First-principles data

formula; space group; case; method; result; experiment
GaV4S8; F-43m; -; PBEsol; volume 16.5 Å³ per atom; volume = 17.34 Å³/atom (diffraction)
Bi2MnO4; P21/c; -; r²SCAN; "density 7.97 g/cm³; energy above competing phases 122 meV/atom; cohesive energy 4.14 eV/atom"; -
CuZn2FeO4; No. 164; -; r²SCAN; "shear modulus 42 GPa; Young's modulus 115 GPa"; -
In3N; P-3m1; -; r²SCAN; "density 6.77 g/cm³; energy above competing phases 117 meV/atom; cohesive energy 2.93 eV/atom; states at Fermi level 0.25 per eV per atom"; -
Ti4MnC5; No. 87; double counting: fixed, bands: r2scan, kelvin: 600; r2SCAN+DMFT at 600 K with a fixed double counting; magnetic ions' share of the states at the poorer edge of the gap by DMFT, taken as 0 if there is no gap or a wide band sets it 0.00 %; -
CuPdTe3; No. 164; -; r2SCAN+rVV10; energy of formation -0.23 eV per atom; -
FePdPt; No. 107; -; r²SCAN; "self-consistent anisotropy field in r2SCAN 6.3 T; self-consistent magnetic hardness κ in r2SCAN 1.72; self-consistent bound on the energy product in r2SCAN 226 kJ/m³; magnetisation μ0M in r2SCAN 1.07 T"; -
Pt2Au2IrO5; No. 127; -; r²SCAN; energy of formation -0.17 eV per atom; -
Lu2CoRu3; No. 166; (01-15) face; r²SCAN; work function 3.84 eV; -
HfWO5; No. 2; -; r²SCAN; "density 8.09 g/cm³; energy above competing phases 18 meV/atom; cohesive energy 7.01 eV/atom"; -
GaHfN2; Cm; -; r²SCAN; energy of formation -1.25 eV per atom; -
Fe4SI6; C2; -; r2SCAN+U+rVV10; volume 35.9 Å³ per atom; -
TiCrIr2; No. 139; -; r²SCAN; theoretical band gap 0.00 eV; -
MgPNS2; No. 82; -; r2SCAN+rVV10; energy of formation -0.89 eV per atom; -
ZrCuIn; No. 216; -; r²SCAN; volume 19.9 Å³ per atom; -
MgBe2H6; No. 15; -; HSE06; theoretical band gap 6.12 eV; -